compound, space group, system, functional, result, expt.
ordered Ge0.5Si0.5O2, No. 65, +1.5% strain applied along the [100] axis, DFT-PBEsol, average electronic part of the relative permittivity 4.029, -
magnesium oxide (MgO), No. 225, +4.5% biaxial strain parallel to (111), DFT-PBEsol, average electronic part of the relative permittivity 3.280; polarization-averaged long-wavelength refractive index 1.811; birefringence n∥ − n⊥ relative to the optic axis -0.022, "unstrained MgO (Fm-3m): refractive index = 1.735 (at 589 nm); unstrained MgO (rocksalt, Fm-3m): electronic permittivity = 2.95 (single crystal, 295 K, infrared reflectance)"